* GeSe (space group Pmn2_1, no. 31): LDA (remark: doubtful) average volume per atom 21.4 Å^3/atom; vs measured: GeSe (Pnma): volume 22.91 Å³/atom (diffraction)
* SrCaSn (space group Pnma, no. 62): LDA average volume per atom 32.4 Å^3/atom; vs measured: volume 35.12 Å³/atom (diffraction)
* HfTe2 (space group P6_3mc, no. 186): r2SCAN+rVV10 average volume per atom 31.3 Å^3/atom
* Y3Zr (space group Pmm2, no. 25): PET-OMAD-S (machine-learned potential) average volume per atom 28.3 Å^3/atom
* B5N2P2As (space group I-4m2, no. 119), pressurized to 5 GPa: r2SCAN+rVV10 average volume per atom 9.4 Å^3/atom
* Ti2O (space group Pnnm, no. 58): HSE06 average volume per atom 11.9 Å^3/atom
* InGa5P6 (space group R3, no. 146): PBEsol+D3(BJ) average volume per atom 20.3 Å^3/atom
* NbIr3 (space group Pm-3m): r2SCAN average volume per atom 14.8 Å^3/atom; vs measured: volume 14.72 Å³/atom (diffraction)
* LuInB2O6 (space group R-3): MACE-MPA-0 (machine-learned potential) average volume per atom 11.1 Å^3/atom
* perovskite CdSnO3: PBEsol average volume per atom 12.1 Å^3/atom
* Ca2Sn2SbP (space group P4mm): r2SCAN average volume per atom 28.8 Å^3/atom
* RbCsMgBr2Cl2 (space group I4mm, no. 107): PET-OMat-S (machine-learned potential) average volume per atom 33.7 Å^3/atom
* ZrBiSe (space group Immm, no. 71): r2SCAN+SOC average volume per atom 25.0 Å^3/atom
* SnGeO2 (space group P4/nmm, no. 129): r2SCAN+rVV10 average volume per atom 15.4 Å^3/atom
* Sr4SnSe5 (space group R-3m): HSE06 average volume per atom 30.3 Å^3/atom
* CaCdAl8O14 (space group C2, no. 5), +1.5% strain applied along the [010] axis: r2SCAN average volume per atom 12.4 Å^3/atom
* AlPO4 (space group I-4, no. 82): MACE-MPA-0 (machine-learned potential) average volume per atom 16.4 Å^3/atom; vs measured: volume 12.94 Å³/atom (diffraction)
* PbSi7 (space group Cmm2, no. 35): r2SCAN average volume per atom 23.4 Å^3/atom
* Cu2InGaSe4 (space group I-4, no. 82): PBEsol average volume per atom 22.8 Å^3/atom
* SiO2 (space group C222_1, no. 20), pressurized to 2 GPa: non-SCC DFTB (tight binding) average volume per atom 12.6 Å^3/atom; vs measured: SiO2 (C2221) at ambient pressure: volume 15.08 Å³/atom (diffraction)
* Pt3Cd (space group P4/mmm, no. 123): r2SCAN average volume per atom 16.1 Å^3/atom
* HfPdCuIn (space group F-43m, no. 216): PBEsol average volume per atom 16.5 Å^3/atom
* Cu3Al5 (space group Fmm2, no. 42): EAM (force field) average volume per atom 15.1 Å^3/atom
* Pb3SnSeS3 (space group Cm, no. 8): r2SCAN average volume per atom 27.0 Å^3/atom